Calculated properties

Formula  Symmetry  System  Theory  Remark  Computed band gap [eV]  experiment
HI  Fm-3m  P = 1.5 GPa  r²SCAN-L  -  0.00  -
AlNF  C2/m  -  r²SCAN+rVV10  -  0.26  -
P2S2Te  I4/mmm  -  HSE06  -  0.00  -
K2CuAgHf2Se6  Amm2  -  HSE06  -  1.22  -
B2 GeTe  -  -  r²SCAN  -  0.00  GeTe (R3m): optical gap 0.5 eV
RuGa2  Fddd  -  B3PW91  -  0.97  band gap 0.42 eV
Fe3CuO  Pm-3m  -  r²SCAN  -  0.00  -
2H-NbSe2  -  +2% uniaxial deformation along [11-20]  TPSS  -  0.00  unstrained NbSe2 (P63/mmc): band gap 0 eV (a metal, no gap)
PdNb2Te6  C2/m  -  rVV10  -  0.00  -
Hf4Fe3Rh  Pmmm  -  WC  -  0.00  -
VSn2PtSe8  P3m1  -0.8% uniaxial deformation along [0001]  HSE06  -  0.00  -
Ba2LaTaO6  R-3  +1.5% uniaxial deformation along [1-100]  GW (G₀W₀@PBE)  doubtful: the cells may differ in a second way, such as a distortion that only some of them made, so their differences needn't come from the stated change  4.94  -